r²SCAN run on strontium scandium niobium oxide (Sr2ScNbO6) (space group P21/c) finished: total magnetic moment per atom = 0.0 Bohr magnetons per atom
r2SCAN+rVV10 run on magnesium palladium chloride (MgPdCl5) (space group P-1) finished: V/N = 23 Å3/atom
r²SCAN run on Sc3BN (space group I4mm) finished: theoretical density = 3.39 g/cm3, formation energy with respect to competing phases = 334 meV atom⁻¹, cohesive energy (E_coh) = 5.43 eV/atom, total DOS at the Fermi energy = 0.61 per eV per atom
r²SCAN run on La6B2C3Br3 (space group P2/m) finished: total magnetic moment per atom = 0.0 Bohr magnetons per atom
HSE06 run on ScBr3 (space group P63/mcm) finished: calculated band gap = 3.1 eV; vs observed: ScBr3 (R-3): optical gap 3.5 eV (p to d band edge, approximate, optical absorption)
a calculation of masses (PBEsol's bands fitted to HSE06's, with spin-orbit coupling) run on PbZnGeSe4 (space group I222), carriers: electrons finished: HSE06 electron effective mass along the lightest direction = 0.22 m₀, largest principal electron effective mass (HSE06) = 0.29 m₀, HSE06 electron DOS mass = 0.23 m₀, assured DOS mass m_d* for electrons from HSE06 = 0.23 m₀, HSE06 conduction-band complexity factor = 0.9, assured Fermi surface complexity factor for electrons from HSE06 = 0.9
r²SCAN run on Mg5InGa intermetallic (space group Ima2) finished: fraction of incident solar radiation absorbed by a flat surface = 27 %, −ε_1/ε_2 at 250 nm = 3.36, reflectance at 250 nm = 82 %, visible light transmittance of a film 10 nm thick = 12 %, absolute reflectance anisotropy between polarizations at 250 nm = 1 points, ratio of the two largest principal plasma energies (smaller/larger) = 0.95
r2SCAN+rVV10, for the best-conducting or the mean polarisation run on BaPd2Bi2 intermetallic (space group P4/nmm) finished: energy of the first plasmon for the polarisation of highest conductivity or averaged over polarisations = 10.68 eV
r2SCAN with independent particles and G0W0's gap, at 157 nm run on Na2(BF4)(BH4) (space group P1), gap: G0W0, wavelength: 157, thickness: 500 finished: refractive index at 157 nm (for photon energies below the direct gap) = 1.47, birefringence at 157 nm (if below the direct band gap) = 0.028
r²SCAN run on wurtzite zinc telluride finished: largest principal effective mass of holes = 1.057 m₀, vertical energy spacing from the valence band edge to the next band below = 0.00 eV, n-type Fermi surface complexity factor N_v*K* = 0.9; vs observed: ZnTe (phase not stated): hole mass 0.6 m_e (directional geometric average mass)
r²SCAN run on LiCu5Al3 intermetallic (space group P-62m) finished: theoretical density = 5.96 g/cm3, cohesive energy (E_coh) = 3.70 eV/atom, total DOS at the Fermi energy = 0.202 per eV per atom
r2SCAN+rVV10 run on Bi3Se4 (space group R-3m) finished: total magnetic moment per atom = 0.0 Bohr magnetons per atom
r2SCAN+rVV10 run on cesium beryllium bromide (CsBeBr3) (space group P63/mmc) finished: V/N = 33 Å3/atom
r²SCAN run on zirconium palladium nitride (Zr2PdN) (space group Cmcm) finished: E_form = -1.3 eV/atom
r²SCAN run on rubidium tin antimonide (RbSnSb) (space group P63mc) finished: V/N = 39 Å3/atom
r²SCAN run on potassium cadmium fluoride (KCdF3) (space group P4/mbm) finished: theoretical density = 4.26 g/cm3, formation energy with respect to competing phases = 6 meV atom⁻¹, cohesive energy (E_coh) = 3.61 eV/atom
r²SCAN run on ordered Na0.5Li1.5Bi (space group P63/mmc) finished: calculated band gap = 0.0 eV
HSE06 run on SiI2 (space group R-3m) finished: calculated minimum direct band gap = 2.26 eV
r2SCAN+rVV10 run on cesium hexachlorocerate(IV) (Cs2CeCl6) (space group P-3m1) finished: V/N = 32 Å3/atom; vs observed: volume 32.48 Å³/atom (diffraction)
r²SCAN run on Na3LuSb2F12 (space group P3) finished: total magnetic moment per atom = 0.0 Bohr magnetons per atom
r2SCAN+rVV10 with independent particles and HSE06's gap run on yttrium cadmium chloride (Y4CdCl12) (space group C2/m) finished: ε_∞ (IPA) = 4.38, variation of the optical absorption onset with polarisation = 0.23 eV, theoretical maximum solar cell efficiency for a film 500 nm thick = 11.2 %, linear absorption coefficient at a wavelength of 589 nm = 3.16 per μm
r²SCAN run on sodium thallium fluoride (Na3TlF6) (space group P-3c1) finished: E_form = -2.6 eV/atom
G0W0 from r2SCAN run on Sr4SiI4 (space group C2/m), start: r²SCAN finished: smallest direct quasiparticle gap from G0W0 on top of r2SCAN = 1.50 eV, lowest direct bandgap relative to the fundamental bandgap (one-shot GW from r2SCAN) = 0.06 eV
r2SCAN+rVV10 run on bismuth telluroiodide (BiTeI) (space group P3m1) finished: calculated minimum direct band gap = 1.50 eV; vs observed: BiTeI (P-3m1): band gap 0.38 eV
r2SCAN+rVV10 run on BaHfTeSe2 (space group Pnma) finished: calculated band gap = 0.8 eV
r²SCAN run on Ge4Te3I2 (space group Cm) finished: smallest principal value of the conduction-band effective mass tensor = 0.25 m₀, electron effective mass in the heaviest direction = 5.18 m₀, electron density-of-states effective mass = 1.12 m₀, interband spacing to the next-higher band at the electron band edge = 0.10 eV, closest approach in energy of the next band to the lowest conduction band in the vicinity of the CBM = 0.04 eV, hole effective mass in the lightest direction = 0.14 m₀
r2SCAN+D4 run on Li2IBr (space group P3m1) finished: V/N = 27 Å3/atom
HSE06 run on TlBO3 (space group R-3c) finished: E_form = -1.6 eV/atom
r2SCAN+rVV10 run on thorium palladium selenide (Th2Pd2Se) (space group I4/mmm), wavelength: 633, thickness: 10 finished: chroma in the L*a*b* color space = 6, fraction of incident solar radiation absorbed by a flat surface = 46 %, visible light transmittance of a film 10 nm thick = 33 %, spectral width of the hyperbolic region = 0.57 eV, absolute reflectance anisotropy between polarizations at 633 nm = 7 points
r2SCAN+rVV10 run on Li6HgBi intermetallic (space group R-3m) finished: V/N = 18 Å3/atom
r²SCAN run on ordered Na0.5Li0.5RaF3 (space group P4/mmm) finished: E_form = -3.7 eV/atom
r²SCAN run on YNiSb (space group F-43m) finished: E_form = -1.0 eV/atom